DFT results

r2SCAN run on BaAg (Pnma, No. 62) finished: mean atomic volume = 36 Å3/atom [experimental value: volume 35.86 Å³/atom (diffraction)]